DFT (PBEsol) run on B2 CoFe(1 1 0), 11.9 Å thin film finished: WF = 5.0 eV
r2SCAN meta-GGA run on alpha-quartz SiO2 (space group P3221), neutral Si vacancy, 27-atom cell finished: cell spin magnetic moment = 4 μB, largest local spin magnetic moment μ_spin = 0.835 μB
PBE+D3(BJ) run on triclinic ordered In0.5Ga0.5Se0.75Te0.25 (space group P1), neutral In on the Ga site (In_Ga) (next to 1 Ga and 3 Se), biaxially strained by +1% in the (100) plane (ordered-cell indices), supercell of 32 atoms finished: calculated widest gap in the density of states around E_F = 0.217 eV, calculated energy gap between occupied and unoccupied states = 0.217 eV
DFT (PBE) run on rhombohedral LiCo3Fe3Si2Ge2 (space group R3m) finished: enthalpy of formation = -0.3 eV/atom
DFT (PBEsol) run on cubic Ge5As3 (space group Pm-3m) finished: DOS near E_F (about ±0.4 eV) = 0.439 states/eV per atom
DFT-LDA run on hexagonal ZrTiNb (space group P-6m2) finished: DOS near E_F (about ±0.4 eV) = 1.461 states/eV per atom
MACE-MPA-0 (machine-learned potential) run on hexagonal InTe (space group P63/mmc) finished: mean atomic volume = 32 A^3/atom; vs observed: InTe (Fm-3m): volume 29.22 Å³/atom (diffraction)
r2SCAN+D3(BJ) run on wurtzite MgSe (space group P63mc), (10-10) surface, 14.6 Å film finished: ionisation energy = 6.5 eV